{"formula": "CoSi3Zr3", "sg": "C2/m, no. 12", "xc": "PET-OMat-S (machine-learned potential)", "volume per atom [Å³/atom]": 16.5}
{"formula": "PbTaW2", "sg": "Ama2, no. 40", "xc": "DFT-PBEsol", "volume per atom [Å³/atom]": 17.5}
{"formula": "TiRuSi", "sg": "Pnma", "case": "+1% uniaxial strain along [010]", "xc": "DFT-PBEsol", "volume per atom [Å³/atom]": 14.2, "measured": "unstrained TiRuSi (Ima2): volume = 14.16 Å³/atom (diffraction)"}
{"formula": "La3LuBiSb3", "sg": "Amm2", "case": "+1.5% biaxial strain in the (001) plane", "xc": "PET-OMAD-S (machine-learned potential)", "remark": "doubtful: it relaxed to a cell whose proportions differ from the given one's by over 8%", "volume per atom [Å³/atom]": 33.4}
{"formula": "CrN4V2W", "sg": "P-6m2, no. 187", "case": "ordered, space group P-6m2, 9% unlike pairs", "xc": "DFT-r2SCAN", "volume per atom [Å³/atom]": 8.9}
{"formula": "hexagonal zinc monoselenide", "case": "+1.5% uniaxial deformation along [11-20]", "xc": "DFT (LDA)", "volume per atom [Å³/atom]": 22.0, "measured": "unstrained ZnSe (P63mc): volume = 22.39 Å³/atom (diffraction)"}
{"formula": "BiCsInNa", "sg": "R3m, no. 160", "xc": "DFT-HSE06", "volume per atom [Å³/atom]": 42.5}
{"formula": "CoFe5MnNi", "sg": "Immm, no. 71", "case": "(001) biaxial strain, ε = +3%", "xc": "MEAM (force field)", "volume per atom [Å³/atom]": 11.9}
{"formula": "C2H7NS", "sg": "Cc, no. 9", "case": "under 3 GPa", "xc": "PET-OMat-S+D3(BJ) (machine-learned potential)", "volume per atom [Å³/atom]": 8.2, "measured": "C2H7NS (Cc) at ambient pressure: volume = 9.54 Å³/atom (193 K, diffraction)"}
{"formula": "Ir4Cu5Al3", "sg": "P3m1", "xc": "MACE-MPA-0 (machine-learned potential)", "volume per atom [Å³/atom]": 13.5}
{"formula": "Ag2BaGe2", "sg": "I4/mmm, no. 139", "xc": "DFT-r2SCAN", "volume per atom [Å³/atom]": 23.0, "measured": "volume = 22.42 Å³/atom (diffraction)"}
{"formula": "AlAsCo2Ta2", "sg": "Pmm2, no. 25", "xc": "MACE-MPA-0 (machine-learned potential)", "volume per atom [Å³/atom]": 15.7}
{"formula": "C2CdSiTi4", "sg": "P-6m2, no. 187", "xc": "PET-OMat-S (machine-learned potential)", "volume per atom [Å³/atom]": 14.1}
{"formula": "GeO8Zr3", "sg": "I-42m, no. 121", "xc": "DFT-PBEsol", "volume per atom [Å³/atom]": 10.9, "measured": "volume = 10.91 Å³/atom (diffraction)"}
{"formula": "Al2CoCrPt2Ti2", "sg": "F222, no. 22", "xc": "PET-OMat-S (machine-learned potential)", "volume per atom [Å³/atom]": 14.1}
{"formula": "BaKP", "sg": "F-43m, no. 216", "xc": "DFT-PBEsol", "volume per atom [Å³/atom]": 35.7}
{"formula": "AgBaGa2Mg", "sg": "F222, no. 22", "xc": "DFT-r2SCAN", "volume per atom [Å³/atom]": 24.3}
{"formula": "Co2Ge4Pt", "sg": "R-3m, no. 166", "xc": "HISS", "volume per atom [Å³/atom]": 14.5}
{"formula": "1T-tantalum disulphide", "case": "-1% uniaxial deformation along [11-20]", "xc": "rev-vdW-DF2", "volume per atom [Å³/atom]": 19.0, "measured": "unstrained TaS2 (Fmm2): volume = 35.06 Å³/atom (diffraction)"}
{"formula": "alpha-KrF2", "sg": "I4/mmm", "case": "at 2 GPa", "xc": "HSE06+D3", "volume per atom [Å³/atom]": 17.3}
{"formula": "Se", "sg": "C2/c", "xc": "PET-OMat-S+D3(BJ) (machine-learned potential)", "volume per atom [Å³/atom]": 28.2, "measured": "Se (P21/c): volume = 30.13 Å³/atom (diffraction)"}
{"formula": "RhPdIn2", "sg": "Fm-3m", "xc": "DFT-PBEsol", "volume per atom [Å³/atom]": 16.7}
{"formula": "F2OSb2Sr2Ti2", "sg": "I4/mmm, no. 139", "xc": "DFT-r2SCAN", "volume per atom [Å³/atom]": 19.7}
{"formula": "CuF6Sr2", "sg": "Cmce, no. 64", "case": "-1% uniaxial deformation along [100]", "xc": "DFT-PBEsol", "volume per atom [Å³/atom]": 14.8, "measured": "unstrained CuF6Sr2 (Cmce): volume = 14.88 Å³/atom (diffraction)"}
{"formula": "C10H12N2", "sg": "P2_1/c, no. 14", "case": "under 0.5 GPa", "xc": "rVV10", "volume per atom [Å³/atom]": 8.2, "measured": "C10H12N2 (P21/c) at ambient pressure: volume = 9.28 Å³/atom (298 K, diffraction)"}
{"formula": "NaO6ScTi2", "sg": "R3, no. 146", "xc": "DFT-HSE06", "volume per atom [Å³/atom]": 10.9}
{"formula": "CaCoF5", "sg": "Immm, no. 71", "xc": "DFT-r2SCAN", "volume per atom [Å³/atom]": 14.5}
{"formula": "titanium disulphide", "sg": "R-3m, no. 166", "case": "under 1 GPa", "xc": "BEEF-vdW", "volume per atom [Å³/atom]": 21.2, "measured": "TiS2 (C2/m) at ambient pressure: volume = 39.12 Å³/atom (diffraction)"}
{"formula": "Fe5Ga", "sg": "C2/m, no. 12", "case": "non-spin-polarized", "xc": "DFT-r2SCAN", "volume per atom [Å³/atom]": 10.5}
{"formula": "Nb4Zn3", "sg": "P6/mmm", "xc": "mBEEF", "volume per atom [Å³/atom]": 15.8}
{"formula": "Sn2Te3", "sg": "R-3m, no. 166", "case": "(0001) biaxial strain, ε = +3.6%", "xc": "r2SCAN+rVV10", "volume per atom [Å³/atom]": 32.4}
{"formula": "BaGe2Mn2", "sg": "I4/mmm, no. 139", "xc": "DFT (LDA)", "volume per atom [Å³/atom]": 19.5}